- intermetallic Cu₃Sn, film with its surfaces parallel to the (0001) planes, roughly 9 Å in thickness, outermost Sn sites occupied by Rh: PW91 workfunction 4.8 eV
- HfZr5N6 (P-1): GGA-PBEsol length of lattice vector a 3.211 Å, length of lattice vector b 5.568 Å, lattice parameter c 8.496 Å
- ordered ZnTe₀.₇₅Se₀.₂₅ (P4̄3m): PBE+U effective mass of electrons 0.08 m_0
- B31 NiSi: GGA-PBE (remark: doubtful: it includes the strain energy of another functional's geometry) E_form -0.5 eV atom⁻¹; vs observed: formation enthalpy = -86.3 kJ/mol
- indium gallium aluminum nitride InGaAlN₃ (P3m1), neutral V_Al (site 2 of 2), 36 atoms/cell: GGA-PBE (remark: doubtful: the moment doesn't fit the electron count, so bands are partly filled on this k-mesh) total magnetization of the cell 2.5 Bohr magnetons, maximum spin magnetic moment on a single atom 0.589 Bohr magnetons
- niobium molybdenum silicide NbMoSi₄ (Cmmm): GGA-PBE E_form -0.5 eV atom⁻¹
- Cr₂GaC MAX phase (P6₃/mmc), N_C, with 12.5% nitrogen: DFT-LDA near-Fermi-level density of states (DOS, window half-width ≈ 0.4 eV) 0.964 states/eV per atom
- iron titanium sulfide FeTi₂S₄ (C2/m), (001) face, 5.1 Å thin film: r²SCAN near-Fermi-level density of states (DOS, window half-width ≈ 0.2 eV) 0.608 states/eV per atom
- ordered Si₀.₅Ge₀.₅ (I2₁2₁2₁), Sb_Si (site 2 of 2), sublattice concentration 1/16: GGA-PBEsol calculated largest energy gap near the Fermi level 0.350 eV, calculated occupied-unoccupied gap 0.000 eV; vs observed: Si0.5Ge0.5 (alloy, amorphous): optical gap = 1.43 eV (film, hydrogenated a-Si,Ge:H, about 50 at.% Ge, magnetron sputtered, Tauc plot)
- sodium chromium selenide NaCrSe₂ (R3̄m), neutral V_Cr, 28 atoms/cell: GGA-PBEsol total magnetization of the cell 15.07 Bohr magnetons, maximum spin magnetic moment on a single atom 2.581 Bohr magnetons
- ordered Sn₀.₅Ge₀.₅O₂ (P4̄2₁m), (100) face, 4.6 Å thin film: r²SCAN IP 8.8 eV
- indium gallium aluminum arsenide InGa₂AlAs₄ (P3m1), neutral As_Ga (site 2 of 2), pure-element reservoirs, 32-atom supercell: GGA-PBEsol formation energy E_f 1.7 eV
- intermetallic CuFe (R3̄m), (112̄0) face, 8.7 Å thin film: GGA-PBE (remark: doubtful: it includes the strain energy of another functional's geometry) surface energy per unit area 2.2 J/m^2
- titanium tungsten sulfide TiWS₄ (Cm): r2SCAN+rVV10 calculated bandgap energy 0.0 eV
- zabuyelite (Li2CO3) (C2/c), (001) surface, 5.8 Å film: r²SCAN CBM depth below vacuum 0.6 eV
- Pb₅Ge₃Se₈, free-standing 2D crystal: r²SCAN (remark: doubtful) CBM depth below vacuum 2.9 eV
- Ga₃PAs₂ (Cm), S_As (site 1 of 4), sublattice concentration 1/8: GGA-PBEsol length of lattice vector a 20.50 Å, length of lattice vector b 3.954 Å, lattice parameter c 6.854 Å, average of the 4 shortest interatomic distances from the doping site 2.466 Å, atomic volume change ΔΩ/Ω0 0.287 %
- NiPt (R-3m): GGA-PBEsol length of lattice vector a 2.677 Å, lattice parameter c 12.56 Å, density ρ 16.21 g/cm^3, avg. NN distance rNN 2.603 Å, closest atom–atom distance 2.603 Å
- body-centered cubic K, substitutional Rb, 1 in 32: MACE-MPA-0 (machine-learned potential) ΔE_sub 0.0 eV
- YSc2AlN4 (Cmmm): PET-OMat-S (machine-learned potential) E_form -1.6 eV atom⁻¹
- IrCo (C2/m), (001) surface, 4.3 Å film: RPBE workfunction 4.7 eV
- Ga₄PN₃ (P4̄3m), neutral V_P, pure-element reservoirs, 64-atom supercell: r²SCAN formation energy E_f 1.9 eV
- copper zinc oxide CuZnO₂, film with its surfaces parallel to the (110) planes, ~8 Å thick ({110} of the parent tetragonal lattice), outermost Cu replaced by Mg: HSE03 maximum spin magnetic moment on a single atom 0.702 Bohr magnetons
- In2PAs (R3m), (11-20) surface, 6.4 Å film: PBEsol+D3(BJ) calculated lowest direct band-gap energy E_dir 0.863 eV
- CrB-type ZrNi, (001) face, 8.1 Å thin film: GGA-PBE surface energy per unit area 1.9 J/m^2
- AgBiS2 (R-3m), (11-20) surface, 8.1 Å film: GGA-PBE IP 4.8 eV
- ordered Zr₀.₂Ti₀.₈N (I4/m), (001) face, 6.4 Å thin film: GGA-PBEsol surface energy per unit area 1.4 J/m^2
- ordered Ga₀.₅Al₁.₅O₃ (Cm), N_O (site 1 of 6), sublattice concentration 1/18: GGA-PBEsol total magnetization of the cell 1 Bohr magnetons, maximum spin magnetic moment on a single atom 0.563 Bohr magnetons
- ordered Sn₀.₅Si₀.₅O₂ (Cmmm), (010) face, 9.7 Å thin film: WC CBM depth below vacuum 6.1 eV
- InGaN2 (P3m1): PET-OMat-S+D3(BJ) (machine-learned potential) volume per atom 14 Å3/atom
- MgCdSe2 (I-42d), (110) surface, 17.0 Å film: PBE+D3 IP 6.0 eV
- ordered Sc₀.₅Al₀.₅N (R3m), Si_N (next to 3 Al and 1 Sc), sublattice concentration 1/14: PBE0 calculated occupied-unoccupied gap 2.137 eV, total magnetization of the cell 1 Bohr magnetons, maximum spin magnetic moment on a single atom 0.221 Bohr magnetons